DFT results

- AgCuCl2 (P3m1), +2.4% biaxial strain in the (0001) plane, other dimensions held: GGA-PBE strain energy Es 4.869 meV/atom, average in-plane stress (tensile positive) 1.485 GPa
- MoNbSe2Te2 (P-6m2), (0001) in-plane biaxial strain of +2%: optB88-vdW electronic DOS in a window of about ±0.2 eV centered on the Fermi energy 0.657 states/eV per atom, strain energy Es 9.215 meV/atom, average in-plane stress (tensile positive) 2.853 GPa
- FNbP (Cmmm), -1.2% strain applied along the [010] axis: PET-MAD-S 1.6 (machine-learned potential) atomic volume 16.2 Å^3/atom
- Ca3CoO6V (C2/c): PBE+U largest local magnetic moment (spin contribution) 2.680 μB
- BaGeCO (P3m1): LAK electron band mass 0.16 mₑ
- CoMnNiPd (Pmm2), (100) in-plane biaxial strain of +1.5%: GGA-PBEsol electronic DOS in a window of about ±0.2 eV centered on the Fermi energy 0.809 states/eV per atom, ⟨vF⟩ 2.853 10⁵ m/s, spin polarization ratio near the Fermi energy -41.26 %, largest local magnetic moment (spin contribution) 3.280 μB, strain energy Es 6.420 meV/atom, average in-plane stress (tensile positive) 5.531 GPa
- NZr (P63/mmc), relaxed from P63/mmc: GGA-PBEsol electronic DOS in a window of about ±0.2 eV centered on the Fermi energy 0.263 states/eV per atom
- O3PbZr (Pnma): MACE-MPA-0+D3(BJ) (machine-learned potential) E − E(Amm2) -9.99 meV/atom
- Ge5Si (Imm2): GFN1-xTB (tight binding) (remark: doubtful: the gap is so narrow that the bands may be inverted) hole eff. mass (directional harmonic avg.) 0.061 mₑ
- HfO8Si2Ti (I-4m2), (001) in-plane biaxial strain of -1.2%: GGA-PBEsol hole eff. mass (directional harmonic avg.) 1.945 mₑ
- Hg2AsBr (R3m): r²SCAN+rVV10 electronic DOS in a window of about ±0.2 eV centered on the Fermi energy 0.129 states/eV per atom
- ZrNi4P2 (P42/mnm): GGA-PBE magnetic moment per atom 0.00 μB per atom
- AlAsIn2P2 (Cm): LDA calculated smallest valence-to-conduction band gap at the same k-point 1.000 eV
- beta-Si3N4 (P63/m), started as P63/m: PBE0@PBE calculated smallest valence-to-conduction band gap at the same k-point 6.745 eV [experiment: Si3N4 (cubic spinel, Fd-3m): band gap = 4.8 eV (powder, soft X-ray absorption and emission spectroscopy)]
- Co3Fe2Pt3 (P-4m2): EAM (force field) bulk elastic modulus 203 GPa
- AlN (Fm-3m), at 3 GPa: SevenNet-l3i5 (machine-learned potential) atomic volume 8.3 Å^3/atom [experiment: AlN (P63mc) at ambient pressure: volume = 10.43 Å³/atom (diffraction)]